According to r2SCAN, YInTe2 in P4/mmm has an E_form of -0.93 eV atom⁻¹.
According to SevenNet-l3i5 (machine-learned potential), CrAsS2 in C2/m (remark: doubtful: it relaxed to a cell whose proportions differ from the given one's by over 8%) has a cell volume per atom of 17.0 Å³ per atom.
At the GW (G0W0 from PBEsol) level, C2N2S3 in Pnma (at 6 GPa) shows a theoretical bandgap of 3.79 eV.
According to r2SCAN, CuSrSb2 in P4/nmm has a cell volume per atom of 26.5 Å³ per atom.
At the PBEsol level, Bi2SnTi6 in P-62m shows a lowest optical-branch frequency at the BZ center (negative for an imaginary mode) of 56.45 cm-1.
At the PBEsol level, Rh2MnTi in P4/mmm (remark: not the ground state) shows a cell volume per atom of 13.8 Å³ per atom.
At the PBEsol level, HgPbMg2Te4 in C2/m shows a DOS near EF (about ±0.2 eV) of 0.219 states/eV per atom.
According to WC, γ-Ni2SiO4 (-1.5% uniaxial strain along [111], other dimensions held) has a highest spin magnetic moment among all atomic sites of 1.559 Bohr magnetons. When unstrained Ni2SiO4 (Pnma) is measured, the ordered moment is 2.08 μB (for Ni, 2 K, neutron powder diffraction).
According to rVV10, C2Cl4N3P in Cmcm (at 8 GPa) has a theoretical bandgap of 3.03 eV.
According to r2SCAN, CdGeTeO6 in P312 has a Debye characteristic temperature from elastic data of 454.5 K.
At the SevenNet-l3i5 (machine-learned potential) level, MgAgZn2Se4 in P1 shows a cell volume per atom of 25.2 Å³ per atom.
According to PBEsol, Hg2Cd2SeTe3 in P3m1 has an E_form of -0.26 eV atom⁻¹.
At the N12 level, 8H-ZnS in P63mc (-2.4% biaxial strain in the (11-20) plane) shows a conduction-band effective mass of 0.20 m₀. When unstrained ZnS (hexagonal (C6v)) is measured, the electron mass is 0.28 m_e (single crystal).
According to PBEsol, FeLu2LiO6 in R-3 (spins parallel) has a highest spin magnetic moment among all atomic sites of 2.300 Bohr magnetons.
According to r2SCAN, Sn3Ca4O10 in I4/mmm has an E_form of -2.47 eV atom⁻¹.
At the MGGAC level, Sn2AlCo2 in P-3m1 (+2% biaxial strain in the (10-10) plane) shows a DOS near EF (about ±0.2 eV) of 0.337 states/eV per atom.
At the optB88-vdW level, PbGaPt2Ca in P4/nmm (-0.8% biaxial strain in the (001) plane) shows a DOS near EF (about ±0.2 eV) of 0.495 states/eV per atom.
According to MACE-MPA-0 (machine-learned potential), Al5Zn2Ti in C2/m (-2% biaxial strain in the (010) plane) (remark: doubtful) has a strain energy of 5.760 meV atom⁻¹ and an average in-plane stress (tensile positive) of -3.163 GPa.
According to PBEsol, Mn2AgSnS4 in I-42m has a cell volume per atom of 21.8 Å³ per atom.
At the HSE06 level, NiPd4RuSi3 in Amm2 shows a DOS near EF (about ±0.2 eV) of 0.321 states/eV per atom.
According to PET-MAD-S 1.6 (machine-learned potential), ZnGeF6 in P-31c has an E_form of -2.66 eV atom⁻¹.
At the HSE06+D3 level, CaAt2 in P-3m1 (+3% biaxial strain in the (0001) plane) shows a theoretical bandgap of 3.66 eV.
At the PET-OMat-S (machine-learned potential) level, Rh3Mn2Li in P4/mmm shows an E_form of -0.19 eV atom⁻¹.
According to rVV10, In2NiIr2Zr3Mg in Amm2 has a theoretical bandgap of 0.00 eV.
At the r2SCAN level, InMnTiC in P63mc shows a transverse acoustic velocity vT in polycrystalline form of 3.629 km/s and a Debye characteristic temperature from elastic data of 488.6 K.
At the HSE06 level, PbLi2Dy in Fm-3m (on the lattice of DyPd2Pb) shows a DOS near EF (about ±0.2 eV) of 0.982 states/eV per atom, a spin polarization near EF of -88.76 % and a highest spin magnetic moment among all atomic sites of 4.143 Bohr magnetons.
At the HSE06 level, Ni3CoCaO8 in R-3m shows a cell volume per atom of 11.4 Å³ per atom.
According to MACE-MPA-0 (machine-learned potential), SnNi in C2/m has a bulk modulus B0 of 113 GPa.
According to r²SCAN+D3(BJ), TiRe2S4Se2 in P3m1 (at 1 GPa) has a length of lattice vector a of 3.322 angstrom, a unit-cell parameter c of 18.40 angstrom, a density of 6.670 g/cm3, a mean distance to the closest neighbouring atom of 2.434 angstrom, a minimum first-shell distance around Se of 2.518 angstrom and a longest Se–X distance (X = first-shell neighbor) of 2.523 angstrom.
At the r2SCAN level, MnFe3Co3 in Fmm2 (+2.4% uniaxial strain along [010]) shows a DOS near EF (about ±0.2 eV) of 0.551 states/eV per atom, a spin polarization near EF of -45.46 %, a highest spin magnetic moment among all atomic sites of 3.385 Bohr magnetons, a strain energy of 5.334 meV atom⁻¹ and a uniaxial stress (+ tensile, − compressive) of 5.883 GPa.
At the HSE06 level, Sr2CdZnO2S2 in P3m1 shows a cell volume per atom of 20.5 Å³ per atom.
According to r2SCAN, NiZr3O in Cmcm (+2.25% biaxial strain in the (010) plane) has a length of lattice vector a of 3.410 angstrom, a lattice parameter b of 10.75 angstrom, a unit-cell parameter c of 8.987 angstrom, a density of 7.021 g/cm3, a mean distance to the closest neighbouring atom of 2.384 angstrom and a minimum first-shell distance around Ni of 2.662 angstrom.